First-principles data

Compound, Symmetry, Case, Method, Remark, Result, lab value
monoclinic ScInS₃, "P2₁/m, no. 11", +0.75% axial strain in the [010] direction, HSE06+D3, -, cell volume per atom 24.8 A^3/atom, -
tetragonal CaCuAs, "P4/nmm, no. 129", -, DFT (LDA), -, cell volume per atom 18.2 A^3/atom, -
tetragonal NaMg₂AlS₄, "I4̄2m, no. 121", -, DFT-PBEsol, without LO-TO splitting, maximum zone-center phonon frequency (no LO-TO splitting) 439 cm⁻¹, -
LaLiSTe, R-3m, -0.75% biaxial strain in the (10-10) plane, hybrid DFT (HSE06), without LO-TO splitting, maximum zone-center phonon frequency (no LO-TO splitting) 318 cm⁻¹, -
orthorhombic ordered Sn₀.₅Si₀.₅O₂, "Cmmm, no. 65", -, DFT-PBEsol, without LO-TO splitting, maximum zone-center phonon frequency (no LO-TO splitting) 826 cm⁻¹, -
rhombohedral Y₂Sc₃In₂N₇, "R3m, no. 160", "under biaxial strain of -4.5% in the (0001) plane, other dimensions fixed", hybrid DFT (HSE06), -, wavenumber of the lowest-lying optical phonon at the Brillouin zone centre (negative if imaginary) 74.92 cm⁻¹, -
AlB2-type MgB2, P6/mmm, +3% shear strain between [1-100] and [11-20], hybrid DFT (HSE06), without LO-TO splitting, maximum zone-center phonon frequency (no LO-TO splitting) 733 cm⁻¹, -
CF5NS2, P-1, at 2 GPa, rVV10, -, cell volume per atom 13.2 A^3/atom, CF5NS2 (P-1) at ambient pressure: volume 15.72 Å³/atom (diffraction)
tetragonal CdPbN₂, "I4̄2d, no. 122", -, DFT-PBEsol, -, cell volume per atom 16.8 A^3/atom, -
Zn2AlGa3O8, R-3m, -, evGW0@r²SCAN, -, computed electronic band gap 5.46 eV, -
tetragonal ScCuAg₂, "P4mm, no. 99", -, vdW-DF2, -, E_form -0.18 eV/atom, -
tetragonal SrAuZn₂Ge, "I4mm, no. 107", lattice fixed to that of CaAuZn₂Ge, DFT-PBEsol, -, e-ph resistivity at 300 K (I ∥ ab) 13.58 micro-ohm cm; phonon-limited resistivity along the c axis at 300 K 8.183 micro-ohm cm; λe-ph 0.285; mean free path of electrons at 300 K 13.45 nm, -
Mo2Cr3Fe, R-3m, at 8 GPa, SCAN, -, D(E) averaged from about 0.2 eV below to about 0.2 eV above EF 1.258 states/eV per atom, -
monoclinic Rb₆Au₂IBr₃, "C2, no. 5", -, DFT (LDA), doubtful, average electron effective mass 0.58 m_e, -
tetragonal ZrNb₂Mo, "P4/mmm, no. 123", -, optB88-vdW, -, computed electronic band gap 0.00 eV, -
Sc3Cu2Zn3, P-62m, -, HSE12s, -, computed electronic band gap 0.00 eV, -